Simulation summary

Measurements on TbO2 (Fm-3m) find a = 5.22 Å (fluorite type). HSEsol predicts that fluorite TbO2 (Fm-3m) (4f electrons in the valence) has an a-axis length of 5.177 Å. Experiment gives TlSbS2 (P-1) a = 6.123, b = 6.293, c = 11.838 Å (on the paper's own axes). SCAN gives weissbergite (TlSbS2) (P-1) an a-axis length of 6.198 Å, a unit-cell edge length b of 6.429 Å, a c-axis lattice parameter of 11.853 Å, an α of 101.50 deg, a crystallographic angle β of 97.21 deg and a unit-cell parameter γ of 104.15 deg. In the lab, FeSiO3 (Pbca) shows a = 5.236 Å (293 K, powder X-ray diffraction, on the paper's own axes). r2SCAN+rVV10 predicts that ferrosilite (FeSiO3) (Pbca) has an a-axis length of 5.204 Å, a unit-cell edge length b of 18.500 Å and a c-axis lattice parameter of 8.947 Å. BLYP gives BiMg2VO6 (Pnma) an a-axis length of 12.650 Å, a unit-cell edge length b of 5.554 Å and a c-axis lattice parameter of 8.045 Å. Experiment gives Fe2Ge3 (P-4c2) a = 5.585, c = 8.94 Å. BEEF-vdW predicts that Fe2Ge3 (P-4c2) has an a-axis length of 5.582 Å and a c-axis lattice parameter of 9.047 Å. In experiments on YCu2 (Imma), a = 4.308, b = 6.891, c = 7.303 Å (diffraction, on the paper's own axes). r2SCAN meta-GGA predicts that YCu2 (Imma) has an a-axis length of 4.285 Å, a unit-cell edge length b of 6.868 Å and a c-axis lattice parameter of 7.203 Å. Experiment gives GdNi (Cmcm) a = 3.764, b = 10.329, c = 4.242 Å (diffraction, on the paper's own axes). GGA-PBE predicts that GdNi (Cmcm) has an a-axis length of 3.764 Å, a unit-cell edge length b of 10.371 Å and a c-axis lattice parameter of 4.227 Å. In the lab, LuPt3 (Pm-3m) shows a = 4.027 Å (diffraction). HSE06+D3 gives L12 LuPt3 (Pm-3m) an a-axis length of 3.987 Å. optB88-vdW predicts that Tl4Ta2S11 (P-1) has an a-axis length of 7.868 Å, a unit-cell edge length b of 8.909 Å, a c-axis lattice parameter of 13.382 Å, an α of 72.48 deg, a crystallographic angle β of 88.86 deg and a unit-cell parameter γ of 85.95 deg. When CoO (Fm-3m) is measured, a = 4.26 Å (298 K). revTPSS gives cubic CoO (Fm-3m) an a-axis length of 4.226 Å. Experimentally, Cu3SbSe3 (Pnma) has a = 7.981, b = 10.604, c = 6.834 Å (powder, X-ray diffraction, on the paper's own axes). GGA-PBE gives Cu3SbSe3 (Pnma) an a-axis length of 8.092 Å, a unit-cell edge length b of 10.658 Å and a c-axis lattice parameter of 6.932 Å. In experiments on Ge3N4 (P63/m), a = 8.028, c = 3.077 Å (β). HSEsol gives beta-Ge3N4 an a-axis length of 7.989 Å and a c-axis lattice parameter of 3.060 Å. revPBE gives Li2WO3(TeO3) (P2_1/c) an a-axis length of 5.491 Å, a unit-cell edge length b of 13.538 Å, a c-axis lattice parameter of 8.723 Å and a crystallographic angle β of 124.58 deg. Experiment gives SrB4O7 (Pmn21) a = 10.711, b = 4.427, c = 4.235 Å (diffraction, on the paper's own axes). PBE0 predicts that SrB4O7 (Pmn21) has an a-axis length of 10.725 Å, a unit-cell edge length b of 4.423 Å and a c-axis lattice parameter of 4.231 Å. As measured, HfCo2 (Fd-3m) has a = 6.908 Å (MgCu2 type). vdW-DF-cx gives C15 HfCo2 (Fd-3m) an a-axis length of 6.777 Å. Measurements on LiGaO2 (Pna21) find a = 5.406, b = 6.38, c = 5.013 Å (beta, orthorhombic, Pna2_1 setting, X-ray powder diffraction, on the paper's own axes). GGA-PBE predicts that LiGaO2 (Pna2_1) has an a-axis length of 5.460 Å, a unit-cell edge length b of 6.433 Å and a c-axis lattice parameter of 5.084 Å.